formula  symmetry  system  functional  remark  theoretical band gap Eg [eV]  experiment
Hf2TiRu3Fe3Si3  Imm2  -  r2SCAN  -  0.59  -
InBiS2  R3m  -  rSCAN  -  1.03  -
monoclinic NiWO4  -  +1.5% biaxial strain parallel to (010)  r2SCAN+rVV10  not the ground state  1.66  unstrained NiWO4 (wolframite, P2/c): band gap 2.97 eV
MoPt  P-6m2  -  optB88-vdW  -  0.00  -
Zr4AlC2Sb  P-6m2  -  HSE06  -  0.00  -
MgZn4SSe4  R3m  -  HSE06  -  2.61  -
YMgAl  Imma  at the lattice parameters of CaMgAl  HSE06  -  0.00  -
Ni8N  Fm-3m  -  r2SCAN+SOC  -  0.00  -
Ga2Al2N3P  Cmm2  -  HSE06  -  0.84  -
shirokshinite (KNaMg2Si4O10F2)  -  uniaxial [100] strain of -4.5%  HSEsol  -  7.16  -
A15 Ti3Ir  Pm-3n  -  r2SCAN+SOC  -  0.00  band gap 0 eV (a metal, no gap)
In3GaSb4  R-3m  -  HISS  -  0.00  -
Li3Au4Zn  P4/mmm  -  HSE06  -  0.00  -
Sc2NiPtSb2  P-4m2  -  r2SCAN50  -  1.74  -
metacinnabar (HgS)  -  uniaxial [001] strain of -0.5%  PBEsol+D3  -  0.00  HgS (F-43m): optical gap 0.54 eV (film, absorption edge from transmission and reflection)
Bi2Ti4O11  C2/m  +0.5% uniaxial strain along [010]  HSE12  -  4.00  unstrained Bi2Ti4O11 (monoclinic, C2/c): optical gap 3.24 eV (powder, UV-Vis diffuse reflectance)
NaSnS2  R-3m  -  HSE06  -  0.00  -
Zn4SSe2Te  Cm  -  LDA  -  0.75  -
CsIO3  R3m  -  PBEsol  -  2.77  band gap 4.2 eV (powder)
AuAl  P213  -  rSCAN  -  0.00  AuAl (monoclinic B31, P21/m): band gap 0 eV (metallic, no gap)
NaLiK2S2  C2  -  PBEsol+D3(BJ)  -  2.22  -
MgCd2ZnTe4  R3m  -  HSE06  -  1.78  -
AuAlSe2  Pccm  -  r2SCAN+rVV10+SOC  -  1.54  -
Ga2B4As3Sb3  P3m1  biaxially strained by +2% in the (0001) plane, cell otherwise fixed  M08-SO  -  2.88  -
HfNb2Mo  P4/mmm  -  r2SCAN  -  0.00  -
Bi4SSe3Te2  R3m  -  LDA  -  0.58  -
WPtCu  P-6m2  at the lattice parameters of NbPtCu  SCAN+rVV10  -  0.00  -
Au4Ag2ZnCd  I4/mmm  -  TM  -  0.00  -
LuMoO4Br  P-1  uniaxial [001] strain of -1.6%  HSE06  -  3.00  -
Al3GaP2As2  Pmm2  -  r2SCANh  -  2.23  -
Sr2HfS4  Pbam  +1% strain along [010], no Poisson relaxation  LDA  -  1.35  -
MnAl  Cmcm  -  WC  -  0.00  -